| formula | symmetry | system | theory | remark | result | experimental value |
|---|---|---|---|---|---|---|
| InTaOBr4 | C2 | 2D form, 1-layer | r2SCAN+rVV10 | - | orientationally averaged effective hole mass (harmonic average) 0.480 m₀ | - |
| ordered In0.5Ga0.5S0.25Se0.75 | P3m1 | Mn(In) center (next to 1 In and 3 S), 1 out of 8 | LDA | - | net spin magnetic moment per cell 4 μ_B; max. atomic spin moment m_s 4.063 μ_B | - |
| PdP2S6 | C2 | sheet, 3 layers | LDA | - | computed bandgap energy 0.59 eV | - |
| CuAlSe2 | C2 | - | HSE06+D3(BJ) | - | mean atomic volume 19.9 Å3/atom | CuAlSe2 (I-42d): volume = 21.54 Å³/atom (diffraction) |
| fergusonite LaNbO4 | - | Ru(Nb) center, 1 out of 4 | LDA | doubtful: it includes the strain energy of another functional's geometry | substitution energy 7.69 eV | - |
| WV2IrO8 | Imm2 | - | HISS | - | net magnetic moment μ 0.25 μB per atom | - |
| ordered Ti3Mo0.5W0.5Fe2 | I4/mmm | - | PBEsol | - | formation energy -0.29 eV/atom | - |
| CuI | P-3m1 | 2D form, 1-layer | LDA | - | ionisation energy 5.01 eV | CuI (F-43m): ionisation energy = 5.2 eV |
| ordered InP0.25As0.25Sb0.5 | P3m1 | (11-20) surface plane, t_film = 11.0 Å | r2SCAN | - | EA 3.98 eV | - |
| NbF4 | I4/mmm | 2D form, 3 monolayers | r2SCAN+D3(BJ) | - | work function 5.22 eV | - |
| Au3InBiSb | Amm2 | - | optB88-vdW | doubtful: it includes the strain energy of another functional's geometry | mixing energy relative to Au3InBi2 and Au3InSb2 in the Cmcm structure 1.006 meV per atom | - |
| Cs2TlVSe4 | I-42m | (001) surface plane, t_film = 11.5 Å | optPBE-vdW | - | computed bandgap energy 0.75 eV | - |
| Cd2Zn4S5Se | R3m | In substituting for Zn (site 1 of 4), 1 in 16 | HSE06 | - | computed maximum gap around the Fermi energy 1.179 eV; computed E_LUMO − E_HOMO 0.000 eV | - |
| ordered Sn0.5Ge0.5Te | Pmc2_1 | - | PET-OMat-S (machine-learned potential) | doubtful: it includes the strain energy of another functional's geometry | formation energy -0.15 eV/atom | - |
| PtTeSe4 | C2/m | 2D form, 3 monolayers | HSE06+D3(BJ) | doubtful | EA 5.03 eV | - |
| BaGa2Ge2 | P-3m1 | - | r2SCAN+rVV10 | - | computed bandgap energy 0.00 eV | - |